Simulation summary

tetragonal Mn3Fe3PtCo in P4mm, +1.5% (001) biaxial strain, out-of-plane dimension fixed
functional: DFT (PBEsol)
remark: doubtful
magnetic moment: 0.8 μB/atom

tetragonal Bi2O2Se (bismuth oxyselenide) in I4/mmm, uniaxially strained by -0.8% along [100]
functional: DFT (PBEsol)
hole mass (harmonic mean over directions): 0.460 m_e
energy relative to the unstrained cell: 0.489 meV/atom
uniaxial stress, positive in tension: -0.976 GPa
experimental value: unstrained Bi2O2Se (I4/mmm): hole mass = 0.3 m_e (single crystal, transverse, ARPES)